Calculated properties

crystal	symmetry	method	remark	result	experiment
ferroelectric lithium tantalate	R3c	HSE06	-	calculated least direct gap 5.46 eV	smallest direct gap = 4.9 eV (298 K)
scheelite-type potassium pertechnetate	I4$_{1}$/a	HSE06	-	calculated least direct gap 4.72 eV; calculated band gap with spin-orbit coupling 4.72 eV	-
KTeS$_{3}$	P-1	HSE06	-	calculated least direct gap 2.29 eV; calculated band gap with spin-orbit coupling 2.18 eV	-
Sr3CaO4	Pm-3m	r²SCAN0	-	calculated least direct gap 5.93 eV; density 4.70 g/cm³; energy above competing phases 37 meV/atom	-
tin sesquioxide (Sn$_{2}$O$_{3}$)	R-3	HSE06	-	calculated least direct gap 3.47 eV	-
chromium molybdenum fluoride CrMoF$_{6}$	R-3	r²SCAN+U	-	calculated least direct gap 3.82 eV	-
Al$_{2}$BeSiN$_{4}$	Pc	HSE06	-	calculated least direct gap 6.55 eV; density 3.28 g/cm³; energy above competing phases 19 meV/atom	-
BaGeN$_{2}$	Pbca	HSE06	-	calculated least direct gap 3.82 eV; density 6.30 g/cm³; energy above competing phases 61 meV/atom	-
strontium nitrate (Sr(NO$_{3}$)$_{2}$)	Pa-3	HSE06	-	calculated least direct gap 5.88 eV; calculated band gap with spin-orbit coupling 5.88 eV	-
ZnFe2O4	Imma	r²SCAN+U	-	calculated least direct gap 2.00 eV	ZnFe2O4 (spinel, Fd-3m): smallest direct gap = 2.3 eV (optical)
LiNbO3-type ZnSnO3	R3c	HSE06	-	calculated least direct gap 3.19 eV	band gap = 3.4 eV
half-Heusler BiNiHo	-	HSE06	4f levels left out	calculated least direct gap 1.10 eV; calculated band gap with spin-orbit coupling 0.24 eV	-
alpha-lead orthovanadate	-	HSE06	-	calculated least direct gap 4.08 eV	-
strontium manganese hafnium oxide SrMnHf$_{7}$O$_{16}$	P1	PBE0	-	calculated least direct gap 5.88 eV; density 8.88 g/cm³; energy above competing phases 41 meV/atom	-
Cu$_{2}$SrGeS$_{4}$	P3$_{2}$21	HSE06	-	calculated least direct gap 2.45 eV	-
Ga$_{4}$ZnAs$_{4}$S	R3m	HSE06	-	calculated least direct gap 1.50 eV; calculated band gap with spin-orbit coupling 1.38 eV	-
BeZnSi$_{2}$N$_{4}$	Pc	HSE06+D3	-	calculated least direct gap 6.33 eV; density 4.28 g/cm³; energy above competing phases 34 meV/atom	-
ordered Cd$_{0.75}$Zn$_{0.25}$Te	I-42m	HSE06	-	calculated least direct gap 1.71 eV	-
barium phosphide Ba$_{3}$P$_{4}$	Fdd2	HSE06	-	calculated least direct gap 1.09 eV; calculated band gap with spin-orbit coupling 1.10 eV	-
Na2In2SiS6	Cc	HSE06	-	calculated least direct gap 3.48 eV; calculated band gap with spin-orbit coupling 3.47 eV	band gap = 3.27 eV (monoclinic)
hexagonal gallium(II) sulfide	-	HSE06	-	calculated least direct gap 2.61 eV	smallest direct gap = 2.92 eV (modulated reflectance at room temperature)
strontium copper phosphide SrCuP	P6$_{3}$/mmc	HSE06	-	calculated least direct gap 1.22 eV; density 4.82 g/cm³; energy above competing phases -155 meV/atom	-
thallium strontium telluride Tl$_{2}$SrTe$_{2}$	R-3m	HSE06	-	calculated least direct gap 1.91 eV; calculated band gap with spin-orbit coupling 1.28 eV	-
LaAgC$_{2}$O$_{6}$	Pmc2$_{1}$	HSE06	-	calculated least direct gap 4.26 eV; density 4.83 g/cm³	-